NaFeO2 (P41212) by PBE+U -> maximum local magnetic moment 3.59 μB, magnetic polarization J 0.00 T, FM stabilisation energy against the most favourable competing order -345 meV per magnetic atom [experimental value: NaFeO2 (R-3m): saturation moment per atom 1.25 μB (in a saturating field, pulsed-field magnetization to 25 T); NaFeO2 (β, Pna21): ordered moment 4.2 μB (for Fe, 290 K)]
Cu$_3$VO$_5$Cl (Cm) by DFT (r2SCAN) -> maximum local magnetic moment 0.65 μB, magnetic polarization J 0.03 T, magnitude of the spin polarization at the Fermi level 54 %
Li$_4$AlOsO$_6$ (C2) by DFT (r2SCAN) -> maximum local magnetic moment 1.39 μB, magnetic polarization J 0.00 T, FM stabilisation energy against the most favourable competing order -18 meV per magnetic atom
Li$_4$CoFe$_3$O$_8$ (P$\bar{4}$m2) by r2SCAN+U -> maximum local magnetic moment 3.96 μB, magnetic polarization J 0.00 T, FM stabilisation energy against the most favourable competing order -105 meV per magnetic atom
CsCo$_2$O$_4$ (I$\bar{4}$) by hybrid DFT (HSE06) -> maximum local magnetic moment 3.03 μB, magnetic polarization J 0.09 T, FM stabilisation energy against the most favourable competing order -435 meV per magnetic atom
Li$_3$Ni$_4$F$_{18}$ (P321) by r2SCAN+U -> maximum local magnetic moment 1.88 μB, magnetic polarization J 0.13 T, magnitude of the spin polarization at the Fermi level 99 %, FM stabilisation energy against the most favourable competing order 7 meV per magnetic atom
Gd$_2$NiSi$_2$ (Cmcm) by DFT (r2SCAN) -> maximum local magnetic moment 7.18 μB, magnetic polarization J 1.71 T, magnitude of the spin polarization at the Fermi level 27 %, FM stabilisation energy against the most favourable competing order 6 meV per magnetic atom
B₂Ru₃U (P6/mmm, no. 191) by DFT (r2SCAN) -> maximum local magnetic moment 1.72 μB, magnetic polarization J 0.20 T, magnitude of the spin polarization at the Fermi level 39 %, FM stabilisation energy against the most favourable competing order 13 meV per magnetic atom
MnSe (P$\bar{3}$m1) by r2SCAN+rVV10 -> maximum local magnetic moment 4.26 μB, magnetic polarization J 0.00 T, FM stabilisation energy against the most favourable competing order -124 meV per magnetic atom
LaMnSb (P4/nmm) by DFT (r2SCAN) -> maximum local magnetic moment 3.95 μB, magnetic polarization J 0.48 T, magnitude of the spin polarization at the Fermi level 2 %, FM stabilisation energy against the most favourable competing order 23 meV per magnetic atom
CrF₃O₃Te (R3, no. 146) by r2SCAN+U (remark: the magnetic order is undecided) -> maximum local magnetic moment 2.34 μB, magnetic polarization J 0.00 T, FM stabilisation energy against the most favourable competing order -0.3 meV per magnetic atom
BaOs$_2$O$_6$ (P$\bar{3}$1m) by DFT (r2SCAN) -> maximum local magnetic moment 1.16 μB, magnetic polarization J 0.00 T